MnAg2C2O6 [P2_1/c, monoclinic]
functional: PBE+U
maximum local spin moment: 4.640 Bohr magnetons

Al4CoIr [Cmmm, orthorhombic], uniaxially strained by -1.5% along [100]
functional: AM05
DOS within ~0.2 eV of EF: 0.434 states/eV per atom

B19 TiPd [Pmma], +4.5% uniaxial strain along [010], other dimensions held
functional: r2SCAN
remark: without LO-TO splitting
maximum zone-center phonon frequency (no LO-TO splitting): 218 cm-1

RuPdTi2Si4 [Pm, monoclinic], at 3 GPa
functional: WC
DOS within ~0.2 eV of EF: 0.648 states/eV per atom

Sn5Si3 [P-43m, cubic]
functional: r2SCAN
cell volume per atom: 29.1 Å³/atom

In4Se3S [P3m1, trigonal]
functional: r2SCAN+D3(BJ)
remark: doubtful: it includes the strain energy of another functional's geometry
formation energy from the elements: -0.69 eV per atom

H2NiO2 [P-3m1], at 2 GPa
functional: LDA+U
cell volume per atom: 6.9 Å³/atom
lab value: H2NiO2 (P-3m1) at ambient pressure: volume 7.80 Å³/atom (293 K, diffraction)

Y2AgGa [P4/mmm]
functional: PET-OMat-S (machine-learned potential)
G_VRH: 24.07 GPa
Hill-averaged Young's modulus: 64.08 GPa
single-crystal elastic constant C11: 75.42 GPa
single-crystal elastic constant C12: 56.44 GPa
single-crystal elastic constant C13: 56.18 GPa
single-crystal elastic constant C33: 82.22 GPa

AlNiLa2O6 [C2/m, monoclinic]
functional: r2SCAN
hole effective mass mh* harmonically averaged over directions: 2.436 m0
maximum local spin moment: 0.920 Bohr magnetons

Ga3InSb4 [I-42m, tetragonal], I-42m-ordered
functional: HSE03
remark: doubtful: it includes the strain energy of another functional's geometry
ΔE relative to the P-4m2 configuration: -1.902 meV/atom

HfSiC2 [R3m, rhombohedral], +2.25% biaxial strain parallel to (0001), zero out-of-plane strain
functional: mBJ
calculated energy band gap: 2.01 eV

PbC11 [P-6m2, hexagonal]
functional: GFN1-xTB (tight binding)
remark: without LO-TO splitting
maximum zone-center phonon frequency (no LO-TO splitting): 2446 cm-1

CrPSe4, sheet, +1.2% biaxial strain in its plane
functional: PBEsol
electron affinity: 5.14 eV

PbAl2TiO6 [I-42m]
functional: PBE
cell volume per atom: 10.4 Å³/atom

copper tungsten sulfide, freestanding sheet, +2% equibiaxial in-plane strain
functional: rev-vdW-DF2
remark: without LO-TO splitting
maximum zone-center phonon frequency (no LO-TO splitting): 441 cm-1

CoFe7 [P2/m, monoclinic], -3% axial strain along [010] at fixed cross-section
functional: PBEsol
remark: doubtful
strain-induced change in total energy: 11.27 meV/atom